Computed values

Experimentally, Sb2Te3 (R-3m) has a volume of 31.97 Å³/atom (302 K, diffraction). According to vdW-DF-cx, rhombohedral Sb$_{2}$Te$_{3}$ has a volume of 31.9 Å³/atom.